Rb2CrCl4 (space group Cmce) | PBE | net magnetic moment μ: 0.57 μ_B/atom
Hf$_{4}$B$_{4}$Bi$_{3}$ (space group P3m1, no. 156), no spin | r2SCAN+rVV10 | theoretical density: 12.23 g/cm³ | cohesive energy: 6.03 eV per atom | total DOS at the Fermi energy: 0.359 per eV per atom
Th$_{2}$AsN$_{2}$ (space group C2/m, no. 12) | r2SCAN | theoretical energy gap: 0.00 eV
La$_{2}$TeI$_{2}$ (space group R$\bar{3}$m, no. 166) | optB86b-vdW | E$_{form}$: -1.52 eV per atom
AcPaO$_{4}$ (space group I4$_{1}$/amd, no. 141) | r2SCAN | E$_{form}$: -3.90 eV per atom
Na$_{2}$Pd(SeO$_{4}$)$_{2}$ (space group P$\bar{1}$, no. 2) | PBE | mean atomic volume: 16.0 A^3/atom; vs experiment: volume = 14.77 Å³/atom (193 K, diffraction)
Li2ZrF6 (space group P-31m) | DD-r2SCANH with spin-orbit coupling | lowest direct band-to-band transition energy minus band gap in DD-r2SCANH: 0.11 eV
V$_{3}$B (space group Cmcm, no. 63) | PBE | net magnetic moment μ: 0.00 μ_B/atom
CaIr$_{4}$CdB$_{4}$ (space group F222, no. 22) | r2SCAN | theoretical density: 11.18 g/cm³ | cohesive energy: 6.17 eV per atom | total DOS at the Fermi energy: 0.12 per eV per atom
C$_{5}$H$_{4}$O$_{2}$S$_{2}$ (space group P$\bar{1}$, no. 2) | r2SCAN+D4 | theoretical density: 1.69 g/cm³ | energy relative to competing phases: 222 meV/atom
Li$_{6}$IrO$_{6}$ (space group R$\bar{3}$, no. 148) | r2SCAN | maximum on-site magnetic moment: 1.19 Bohr magnetons | saturation magnetization: 0.00 T | energy gain of the FM state over the most stable alternative spin configuration: -23 meV per magnetic atom
ilmenite-type TlSbO$_{3}$ | HSE06 | theoretical energy gap: 3.26 eV
RbMn$_{4}$As$_{3}$ (space group P4/mmm, no. 123) | r2SCAN+rVV10 | maximum on-site magnetic moment: 3.94 Bohr magnetons | saturation magnetization: 0.00 T | energy gain of the FM state over the most stable alternative spin configuration: -393 meV per magnetic atom
Cs$_{4}$Ni$_{3}$FeO$_{8}$ (space group Cm, no. 8) | r2SCAN+U | E$_{form}$: -1.33 eV per atom
Cs$_{3}$PdAuO$_{4}$ (space group P$\bar{1}$, no. 2) | a learned potential, on a structure that the potential relaxed and DFT didn't | V$_{MLIP}$ (MLIP-relaxed geometry, not DFT-relaxed): 26.32 A^3/atom | MLFF formation energy E$_{form}$ of the MLFF-optimised structure without DFT re-optimisation: -1.007 eV per atom | ML-potential decomposition energy (negative if stable, structure relaxed by the potential and not by DFT): 41 meV/atom
Ce3S4 (space group I-43d) | PBE | mean atomic volume: 22.4 A^3/atom
Cs2AgScBr6 (space group Fm-3m) | HSE06 | theoretical energy gap: 4.13 eV
Na2MgC4 (space group I-42d) | r2SCAN | mean atomic volume: 20.6 A^3/atom
NaTaCl$_{6}$ (space group P4$_{2}$/m, no. 84) | r2SCAN+rVV10 | E$_{form}$: -1.78 eV per atom; vs experiment: NaTaCl6 (phase not stated): formation enthalpy = -1288.6 kJ/mol (single crystal, 298 K)
CaCr2O4 (space group Fd-3m) | r2SCAN+U | theoretical density: 4.21 g/cm³ | energy relative to competing phases: 65 meV/atom; vs experiment: CaCr2O4 (phase not stated): density = 4.8 g/cm³ (pycnometry)
NaMnO$_{2}$ (space group I$\bar{4}$2d, no. 122) | r2SCAN+U | net magnetic moment μ: 0.00 μ_B/atom
BaZnOTe (space group P6$_{3}$mc, no. 186) | HSEsol | mean atomic volume: 25.1 A^3/atom
Rb$_{2}$KNiF$_{6}$ (space group I4/mmm, no. 139) | r2SCAN+U | theoretical density: 3.83 g/cm³ | energy relative to competing phases: -6 meV/atom
LiAlSiO$_{4}$ (space group I$\bar{4}$, no. 82) | HSE06 | theoretical energy gap: 7.22 eV